{"compound": "ordered Al0.5Ga0.5As(11-20) surface", "space_group": "P3m1", "system": "16.0 Å thick film", "method": "HSE06@PBE", "ionization potential [eV]": 5.47}
{"compound": "Hf2ZrTiSi4", "space_group": "Pm", "system": "neutral Si vacancy (site 1 of 4), 32-atom cell, from the pure elements", "method": "DFT-PBEsol", "E_f [eV]": 2.98}
{"compound": "t-HfO2(100) surface", "system": "7.1 Å thick film", "method": "DFT-r2SCAN", "computed minimum direct energy gap [eV]": 4.348, "observed": "bulk HfO2 (monoclinic, P21/c): smallest direct gap 5.61 eV (powder, 300 K, diffuse reflectance)"}
{"compound": "NaBaP", "space_group": "P-62m", "system": "(10-10) surface, 13.6 Å film", "method": "r²SCAN+D3(BJ)-ATM", "ionization potential [eV]": 2.39}
{"compound": "Sn2CuPt(11-20) surface", "space_group": "P-3m1", "system": "6.2 Å thick film", "method": "DFT-PBE", "remark": "doubtful: it includes the strain energy of another functional's geometry", "specific surface energy [J m-2]": 1.08}
{"compound": "SnPbCs2Cl6", "space_group": "Fm-3m", "method": "DFT-PBEsol", "formation energy per atom [eV/atom]": -1.53}
{"compound": "NiPtSi(11-20) surface", "space_group": "P3m1", "system": "7.8 Å thick film", "method": "DFT-PBE", "average nearest-neighbor distance ⟨dNN⟩ [Å]": 2.314, "film thickness t from the outermost nuclear positions [Å]": 5.947, "separation of the closest pair of atoms [Å]": 2.243}
{"compound": "spinel CdY2Se4", "method": "DFT-r2SCAN", "formation energy per atom [eV/atom]": -1.79}
{"compound": "Al3ScYN5", "space_group": "Imm2", "method": "PET-MAD-S 1.6 (machine-learned potential)", "max. Γ phonon freq. (computed cell) [1/cm]": 786.3}
{"compound": "Pt5NiGe3Si", "space_group": "Amm2", "system": "(010) surface, 6.9 Å film", "method": "DFT-r2SCAN", "electronic DOS in a window of about ±0.2 eV centered on the Fermi energy [states/eV per atom]": 0.446}
{"compound": "InGaAsBi(11-20) surface", "space_group": "R3m", "system": "8.9 Å thick film", "method": "DFT-PBE", "ionization potential [eV]": 4.46}
{"compound": "HfTaSi", "space_group": "Amm2", "system": "Y substituting for Hf (next to 6 Si and 4 Ta), 12.5% Y", "method": "DFT-PBE", "a-axis length [Å]": 4.485, "lattice constant b [Å]": 3.540, "c-axis length [Å]": 13.46, "average nearest-neighbor distance at the 10-coordinate dopant site [Å]": 2.964, "change in average atomic volume [%]": 1.349}
{"compound": "Ti2ZrPb3O9", "space_group": "Pmm2", "system": "point defect Sb_Pb (site 2 of 2), site fraction 1/6", "method": "DFT (LDA)", "remark": "doubtful: it includes the strain energy of another functional's geometry", "substitution energy [eV]": 1.45}
{"compound": "VMo3S2Te6", "space_group": "Pmm2", "system": "point defect Bi_Te (next to 2 Mo and 1 V), dopant: Bi, 8.33%", "method": "rev-vdW-DF2", "remark": "doubtful: the average over energy may be far from the value at the Fermi level itself, and can even change the other way", "electronic DOS in a window of about ±0.4 eV centered on the Fermi energy [states/eV per atom]": 0.358}
{"compound": "Mo3TaS6Se2", "space_group": "P3m1", "system": "neutral Mo vacancy (site 3 of 3), 36-atom cell", "method": "PBE+D3(BJ)", "average displacement of first-nearest-neighbor atoms away from the defect site [Å]": 0.105, "greatest distance moved by any host atom [Å]": 0.260}
{"compound": "ZnCdMg2O4", "space_group": "P4/mmm", "system": "point defect F_i⁰, calculated in a cell of 32 atoms", "method": "DFT-PBEsol", "computed width of the largest electronic gap close to EF [eV]": 0.913, "computed highest occupied to lowest unoccupied eigenvalue gap [eV]": 0.000}